Simulation summary

La4Ga3Tl (Pmm2)
functional: GAM
calculated energy band gap: 0.00 eV

tetragonal BaCaPb (P4/nmm, tetragonal), (001) surface, d_slab = 8.4 Å
functional: N12-SX
calculated energy band gap: 0.43 eV

trigonal Li3YAs2 (P-3m1, trigonal), (10-10) surface, d_slab = 10.9 Å
functional: hybrid DFT (HSE06)
calculated energy band gap: 0.73 eV

hexagonal ScAuZn (P-62m, hexagonal)
functional: vdW-DF3-opt2
calculated energy band gap: 0.00 eV

tetragonal LaTiGe (P4/nmm, tetragonal), (100) surface, d_slab = 8.2 Å
functional: HSE12s
calculated energy band gap: 0.00 eV

monoclinic Ba2In2O5 (C2/m, monoclinic)
functional: DFT-LDA
calculated energy band gap: 1.65 eV
expt.: Ba2In2O5 (Ima2): optical gap 2.94 eV (at an unstated temperature, by diffuse reflectance spectroscopy, on a polycrystal)

orthorhombic Ag2Te3 (Immm, orthorhombic), (010) surface, d_slab = 4.3 Å
functional: hybrid DFT (HSE06)
calculated energy band gap: 0.00 eV

tetragonal HfAg4Zn5 (P4/mmm, tetragonal), (110) surface, d_slab = 8.7 Å
functional: hybrid DFT (HSE06)
calculated energy band gap: 0.00 eV

cubic CsInBr3 (Fm-3m, cubic)
functional: DFT-LDA
calculated energy band gap: 0.99 eV

VTlF2, (11-20)-cut slab, thickness ≈ 10 Å, indices referred to the ordered cell, Ga substituted for the outermost Tl
functional: hybrid DFT (HSE06)
calculated energy band gap: 0.00 eV

triclinic Cs2ThH2S4 (P-1, triclinic)
functional: hybrid DFT (HSE06)
calculated energy band gap: 3.62 eV

AgCuAu2Sn2 (Cmme)
functional: vdW-DF3-opt2
calculated energy band gap: 0.00 eV

rhombohedral AgGaTe2 (R3m, rhombohedral), (11-20) surface, d_slab = 6.7 Å
functional: HISS+SOC
calculated energy band gap: 1.18 eV
expt.: bulk AgGaTe2 (chalcopyrite, I-42d): band gap 1.35 eV

monoclinic Ge2CSn3Si2 (Cm, monoclinic)
functional: hybrid DFT (HSE06)
calculated energy band gap: 0.37 eV

EuZnAl3 (F222)
functional: hybrid DFT (HSE06)
calculated energy band gap: 0.00 eV

tetragonal NbPd3Zn2 (P4/mmm, tetragonal), (110) surface, d_slab = 6.0 Å
functional: hybrid DFT (HSE06)
calculated energy band gap: 0.00 eV